With TPSS, we obtain for FePtNi (P3m1) (ε_biaxial = -1%, strain plane (0001)) an average DOS within approximately ±0.4 eV of the Fermi level of 0.870 states/eV per atom, a DOS spin polarization near EF of -56.84 % and a largest on-site spin moment of 2.973 Bohr magnetons.

With LDA, we obtain for TiS (P-6m2) a mean carrier speed at the Fermi energy of 2.287 10⁵ m/s.

Calculations on TiBr3 (R-3) with LDA yield a formation enthalpy of -1.63 eV/atom. In the lab, it shows a formation enthalpy of -546.4 kJ/mol, or -1.416 eV/atom (298 K).

Calculations on the (001) face of tetragonal tungsten silicide (film thickness 11.7 Å) with WC (remark: doubtful: it includes the strain energy of another functional's geometry) yield an E_surf of 2.75 J/m^2.

Calculations on neutral Li in an interstitial position in open-framework elemental silicon (Si24) (Cmcm) (relative to the pure elements, supercell of 36 atoms) with PBE (remark: doubtful) yield a ΔEf of -0.20 eV.

Calculations on In3PAs2 (C2) with SevenNet-l3i5+D3(BJ) (machine-learned potential) yield a VRH shear modulus G of 25.13 GPa, a Young's modulus E in the Hill approximation of 65.76 GPa, a Poisson's ratio from the Hill-averaged bulk and shear moduli of 0.308, a calculated Vickers hardness (empirical relation) of 3.794 GPa, a polycrystalline longitudinal sound velocity of 4.149 km/s and a polycrystalline shear wave velocity of 2.184 km/s.

With r2SCAN, we obtain for a substitutional Ni impurity at the Fe site in KFeTe2 (C2/c) (+3% biaxial strain in the (010) plane, 1/8 doping) (remark: doubtful: it includes the strain energy of another functional's geometry) a substitution energy of 0.60 eV.

With PBEsol+D3, we obtain for a neutral Se interstitial in Cd4Zn2S3Se3 (P3m1) (36-atom cell, from the pure elements) (remark: doubtful: it includes the strain energy of another functional's geometry) a ΔEf of 0.66 eV.

Calculations on a substitutional Se impurity at the As site in ZB gallium(III) arsenide (sublattice concentration 1/16) with PBEsol yield a cell parameter a of 5.714 Å, an average distance from the dopant site to its 4 nearest neighbors of 2.568 Å and a volume change per atom of 1.283 %.

With PW91, we obtain for a (110) film of AlN (about 11 Å thick, with Ga for the outermost Al) an ionization potential of 6.02 eV.

With optB88-vdW, we obtain for Mg2CaCl6 (C2/m) a calculated energy gap of 5.05 eV.

Calculations on the (11-20) surface of Ga2AlN3 (P3m1) (9.5 Å film) with HSE06@PBE yield a calculated energy gap of 3.16 eV. Experiment gives Ga2AlN3 (alloy, P63mc) a band gap of 4.09 eV (film, photoluminescence peak).